[DFT-PBE] Co [Fm-3m], at 20 GPa: theoretical energy band gap = 0.00 eV [expt.: Co (A1, Fm-3m) at ambient pressure: band gap = 0 eV (metallic, no gap)]
[DFT-r2SCAN] AlYN2 [#115], on the lattice of YGaN2: theoretical smallest valence-to-conduction band gap at the same k-point = 2.808 eV
[DFT-PBEsol] MgCdF4 [Cmmm], +1.5% biaxial strain in the (010) plane: mean atomic volume = 13.4 Å3/atom
[DFT-PBE] wurtzite ZnO [#186]: mean atomic volume = 12.4 Å3/atom [expt.: volume = 11.90 Å³/atom (293 K, diffraction)]
[PET-OMat-S (machine-learned potential)] WZrN2 [#164]: compression modulus = 289 GPa
[DFT-PBE] SnSiGe2 [#8]: formation enthalpy = 0.08 eV atom⁻¹
[DFT-PBE] PdLaKO3 [#12]: minimum distance from Pd to its nearest neighbors = 2.019 Å, distance from Pd to its farthest first-shell neighbor = 2.088 Å
[DFT (LDA)] Al2GaInP4 [#115]: formation enthalpy = -0.47 eV atom⁻¹
[WC] NiCoMn2 [#123] (remark: doubtful: it includes the strain energy of another functional's geometry): formation enthalpy = 0.06 eV atom⁻¹
[DFT-r2SCAN] Cs3As [#194] (remark: doubtful): electronic DOS in a window of about ±0.2 eV centered on the Fermi energy = 0.165 states/eV per atom
[DFT (LDA)] BeLiAs [#129], +1% uniaxial strain along [100]: mean atomic volume = 13.8 Å3/atom [expt.: unstrained BeLiAs (P4/nmm): volume = 14.57 Å³/atom (diffraction)]
[PET-OMat-S (machine-learned potential)] SnCoCuAg [#25]: G_VRH = 32.36 GPa, E_VRH = 88.10 GPa, Voigt-Reuss-Hill Poisson ratio ν_VRH = 0.361, vL (polycrystal) = 3.981 km/s, polycrystalline transverse sound velocity = 1.855 km/s, Debye temperature from elastic wave velocities = 249.9 K
[WC] Pb2SSe [P4/mmm], +1% uniaxial strain along [001]: frequency of the lowest Γ-point optical mode (negative values denote imaginary frequencies) = 19.16 cm⁻¹
[DFT (LDA)] In2SeS [#160] (remark: without LO-TO splitting): ω_max(Γ) = 271 cm⁻¹
[SevenNet-l3i5 (machine-learned potential)] CuAu-I ordered GaInAs2, +1.5% biaxial strain in the (001) plane: E_strain = 2.856 meV per atom, mean biaxial stress (tension positive) = 1.128 GPa
[HSEsol] HfVO4 [P-4m2]: highest spin moment of any atom = 1.028 μB